Task: estimate the DFT-r2SCAN result for AmOS (Cmce).
Answer: volume 17.7 Å³ per atom

Q: What does r²SCAN+rVV10 give for TlPbSCl (P3m1, No. 156)?
A: The volume is 29.1 Å³ per atom.

Q: What does r²SCAN+rVV10 give for Rb(NH3)2I (C2/c, No. 15)?
A: The volume is 15.1 Å³ per atom.

Task: estimate the r²SCAN+U result for NaTl2PuI6 (R3, No. 146).
Answer: volume 44.7 Å³ per atom

Task: estimate the DFT-r2SCAN result for MgRuSb (P4/nmm, No. 129).
Answer: volume 19.6 Å³ per atom

Q: What does DFT-r2SCAN give for Y2Pd5Ga5 (Pmmm, No. 47)?
A: The volume is 17.4 Å³ per atom.

Task: estimate the DFT-r2SCAN result for BaPdIn2Ge (I4mm, No. 107).
Answer: volume 25.0 Å³ per atom

As measured, C5H4O4N2 (P21) has a volume of 10.71 Å³/atom (293 K, diffraction).
Task: estimate the r²SCAN+rVV10 result for C5H4O4N2 (P2_1, No. 4).
Answer: volume 9.8 Å³ per atom

Q: What does r²SCAN+rVV10 give for Cs3Nb2I9 (P6_3/mmc, No. 194)?
A: The volume is 40.7 Å³ per atom.

Task: estimate the DFT-r2SCAN result for ScHfAu4 (C2/m, No. 12).
Answer: volume 18.3 Å³ per atom

Task: estimate the DFT-r2SCAN result for Ti2Pt2Zn (P4/mbm, No. 127).
Answer: volume 16.2 Å³ per atom

Q: What does DFT-r2SCAN give for Ag3GaAl2 (P2_1/m, No. 11)?
A: The volume is 16.6 Å³ per atom.

Q: What does DFT-r2SCAN give for GdHTe (P-6m2, No. 187)?
A: The volume is 20.1 Å³ per atom.

Task: estimate the DFT-r2SCAN result for Li2Ag2HgF6 (C2/m, No. 12).
Answer: volume 13.2 Å³ per atom

Task: estimate the DFT-r2SCAN result for Ru2FeSi (P4/mmm, No. 123).
Answer: volume 12.7 Å³ per atom

Q: What does DFT-r2SCAN give for HfPtCu4 (F-43m, No. 216)?
A: The volume is 13.2 Å³ per atom.

Task: estimate the DFT-r2SCAN result for half-Heusler HfCoSb (F-43m, No. 216).
Answer: volume 18.3 Å³ per atom

Q: What does DFT-r2SCAN give for Mg2Pd3Sn (R-3m, No. 166)?
A: The volume is 18.1 Å³ per atom.

Q: What does r²SCAN+rVV10 give for Rb2TlBiBr6 (P2_1/c, No. 14)?
A: The volume is 37.3 Å³ per atom.

Q: What does DFT-r2SCAN give for SrMg2Si2 (I4/mmm, No. 139)?
A: The volume is 22.6 Å³ per atom.

Task: estimate the r²SCAN+rVV10 result for Y4Se3 (R-3m, No. 166).
Answer: volume 25.5 Å³ per atom

Task: estimate the r²SCAN+rVV10 result for La2AgSb4 (P-4m2, No. 115).
Answer: volume 28.9 Å³ per atom

Task: estimate the DFT-r2SCAN result for CaNi2As2 (P-3m1).
Answer: volume 17.9 Å³ per atom

Task: estimate the r²SCAN+rVV10 result for La6PdSe5 (C2/m).
Answer: volume 28.2 Å³ per atom

Task: estimate the DFT-r2SCAN result for LiCdPuO5 (C2/c, No. 15).
Answer: volume 14.1 Å³ per atom

Q: What does DFT-r2SCAN give for ZrPd4Zn5 (P4/mmm)?
A: The volume is 14.8 Å³ per atom.

Task: estimate the DFT-r2SCAN result for GdFeC2 (Amm2).
Answer: volume 12.8 Å³ per atom

Q: What does DFT-r2SCAN give for Ag2Ta3TeS6 (Amm2)?
A: The volume is 19.6 Å³ per atom.

Q: What does DFT-r2SCAN give for Sr2ScPuO6 (P2_1/c, No. 14)?
A: The volume is 14.2 Å³ per atom.

Task: estimate the DFT-r2SCAN result for Ni3Sb5Te (P2/m).
Answer: volume 21.4 Å³ per atom

Task: estimate the r²SCAN+rVV10 result for C12H7LaN2O7 (Cc, No. 9).
Answer: volume 10.2 Å³ per atom

Task: estimate the r²SCAN+rVV10 result for C16H11AgF2N3O2P (P-1, No. 2).
Answer: volume 11.1 Å³ per atom